(100) monoclinic Pt5Rh2Mo2 surface (C2/m, monoclinic), slab thickness = 4.1 Å by hybrid DFT (HSE06) (remark: doubtful: it includes the strain energy of another functional's geometry) => surface energy σ 2.36 J/m2
delafossite silver aluminate (R-3m, rhombohedral) by DFT (r2SCAN) => a-axis lattice constant 2.880 Å, cell parameter along the c axis 18.39 Å [experiment: a = 2.89, c = 18.27 Å (3-layer polytype, powder)]